{"formula": "SnCdSSe", "sg": "P4/mmm, No. 123", "case": "pressure: 3 GPa", "xc": "SevenNet-0 (machine-learned potential)", "cell volume per atom [A^3/atom]": 23}
{"formula": "NiAs-type PtBi", "xc": "PBE", "cell volume per atom [A^3/atom]": 24, "measured": "volume 22.13 Å³/atom (diffraction)"}
{"formula": "SnSi4Ge5", "sg": "Cm, No. 8", "case": "+1.2% (010) biaxial strain", "xc": "GFN1-xTB (tight binding)", "cell volume per atom [A^3/atom]": 24}
{"formula": "NiBNP", "sg": "P-6m2, No. 187", "case": "+1.2% (0001) biaxial strain", "xc": "rev-vdW-DF2", "cell volume per atom [A^3/atom]": 14}
{"formula": "CdO", "sg": "P42/mnm", "xc": "PBE", "cell volume per atom [A^3/atom]": 18, "measured": "CdO (Fm-3m): volume 12.95 Å³/atom (diffraction)"}
{"formula": "Ti2CrCN2", "sg": "P3m1", "xc": "MACE-MPA-0 (machine-learned potential)", "cell volume per atom [A^3/atom]": 9}
{"formula": "Mg2SeTe", "sg": "Pmn2_1, No. 31", "xc": "PBEsol", "cell volume per atom [A^3/atom]": 30}
{"formula": "In4S3Te3", "sg": "P2/m, No. 10", "xc": "PBE+D3(BJ)", "cell volume per atom [A^3/atom]": 26}